| formula | symmetry | case | lab value | functional | remark | result |
|---|---|---|---|---|---|---|
| LuCd4O(BO3)3 | Cm | - | volume 11.77 Å³/atom (293 K, diffraction) | r²SCAN+D4 | - | volume 12 Å3/atom |
| HgCdSBr | #65 | - | - | r²SCAN+D3 | - | lattice parameter a 9.576 Å; b-axis lattice constant 16.483 Å; cell length c 5.461 Å |
| MgO | Fm-3m | - | volume 9.34 Å³/atom (diffraction) | PBEsol | - | volume 9 Å3/atom |
| NiNb2O6 | Pbcn | - | band gap 2.2 eV (columbite-type orthorhombic) | HSE06 | - | calculated minimum direct band gap 4.56 eV |
| hexagonal ErSi2 | - | - | - | optB88-vdW | - | ΔEf -0.4 eV per atom |
| Mn5Si3-type Ti5Si3 | - | - | - | optB88-vdW | - | magnetization M 0.0 μ_B/atom |
| L12 PdAu3 | #221 | - | - | SCAN | - | lattice parameter a 4.038 Å |
| NdGaO3 | Pnma | - | a = 5.495, b = 7.687, c = 5.418 Å (diffraction, on the paper's own axes) | rVV10 | - | lattice parameter a 5.646 Å; b-axis lattice constant 7.837 Å; cell length c 5.503 Å |
| double perovskite Ba2MgWO6 | Fm-3m | - | - | r²SCAN0 | - | ε∞ 3.86 |
| YCu2 | #74 | - | - | r²SCAN+D4 | - | elastic stiffness coefficient c33 126 GPa; elastic stiffness coefficient c44 12.6 GPa; elastic stiffness coefficient c66 12.6 GPa |
| RbClO3 | #160 | - | - | HSE06+D3 | - | highest zone-centre mode frequency (LO/TO splitting included) 1076 cm^-1 |
| 8H hexagonal perovskite LiBa4Ta3O12 | - | - | volume 13.91 Å³/atom (diffraction) | PBE0 | - | volume 14 Å3/atom |
| CsSCN | #62 | - | - | HSEsol | - | elastic stiffness coefficient c33 27.8 GPa; elastic stiffness coefficient c44 1.1 GPa; elastic stiffness coefficient c66 2.6 GPa |
| Mn5Si3O12 garnet | - | - | - | r²SCANh | - | magnetization M 1.1 μ_B/atom |
| rock-salt RbH | - | - | volume 27.35 Å³/atom (298 K, diffraction) | LAK | - | volume 26 Å3/atom |
| beta-Na2S2 | P63/mmc | - | formation enthalpy -398 kJ/mol (powder, 298.15 K, experimental value quoted from the National Bureau of Standards tables) | PET-OMATPES (a learned potential that was trained on r²SCAN), at its own relaxed structure and not DFT's | - | ΔEf -1.0 eV per atom |
| SmCrO3 | #62 | - | a = 3.86 Å (perovskite, pseudocubic cell, on the paper's own axes) | r²SCAN0 | - | lattice parameter a 5.496 Å; b-axis lattice constant 7.611 Å; cell length c 5.330 Å |
| CuInTe2 | I-42d | on the r2SCAN+rVV10 structure | electronic permittivity 9.2 (298 K) | r²SCAN with spin-orbit coupling | by independent particles and with the shift to HSE06's gap | ε∞ 10.5 |
| rock-salt RbCl | #225 | - | zone-centre LO phonon 173 cm⁻¹ (infrared reflectivity oscillator fit) | LDA | - | highest zone-centre mode frequency (LO/TO splitting included) 183 cm^-1; Γ-point LO phonon wavenumber 183 cm^-1 |
| LiV3O8 | #11 | - | volume 11.48 Å³/atom (diffraction) | B3LYP | - | volume 12 Å3/atom |
| chalcopyrite ZnSnP2 | #122 | - | - | vdW-DF-cx | without LO-TO splitting | top zone-centre optical mode 349 cm^-1 |
| kotoite-type Ni3(BO3)2 | - | - | - | r²SCAN+U, with HSE06's ε∞ | - | total (electronic + ionic) dielectric constant 7 |
| LiN3 | #12 | - | bulk modulus 19.1 GPa (equation of state) | revPBE | - | B0 29 GPa |
| MgCu2-type ZrFe2 | - | - | shear modulus 75.6 GPa (C15 Laves, polycrystal, corrected for porosity, ultrasonic pulse-echo), Young's modulus 186 GPa (polycrystal, sound velocities), Poisson's ratio 0.26 (polycrystal, derived from the sound-velocity E and G of Okada et al.) | HSE06+D3 | - | isotropic modulus of rigidity 80.4 GPa; effective isotropic Young modulus Y 201 GPa; aggregate Poisson's ratio 0.252; elastic stiffness coefficient c11 240 GPa; elastic stiffness coefficient c12 82.4 GPa; elastic stiffness coefficient c13 82.4 GPa |
| SrB6 | #221 | - | - | BEEF-vdW | - | volume 11 Å3/atom |
| monoclinic perovskite BiMnO3 | #15 | - | band gap 0.9 eV (monoclinic distorted perovskite, powder, soft X-ray emission and absorption) | vdW-DF3-opt2 | - | calculated bandgap 0.0 eV |
| cubic Hf3N4 | #220 | - | a = 6.702 Å (powder) | HSE06 | - | lattice parameter a 6.697 Å |
| zinc-blende ZnSe | - | - | bulk modulus 62 GPa (zincblende, ultrasonic) | PBE | - | B0 57 GPa |
| orthorhombic BaBr2 | - | - | a = 8.276, b = 4.956, c = 9.919 Å (quoted from Brackett et al., on the paper's own axes) | LDA | - | lattice parameter a 8.020 Å; b-axis lattice constant 4.809 Å; cell length c 9.709 Å |
| scheelite-type PbWO4 | - | - | band gap 3.9 eV (scheelite) | AM05 | - | calculated bandgap 3.3 eV |
| half-Heusler TiCoSb | #216 | - | - | RPBE | - | ΔEf -0.6 eV per atom |
| alpha-Mn3O4 | - | - | - | r²SCAN+U | the highest of several in any direction; with HSE06's ε∞ | Γ-point LO phonon wavenumber 705 cm^-1 |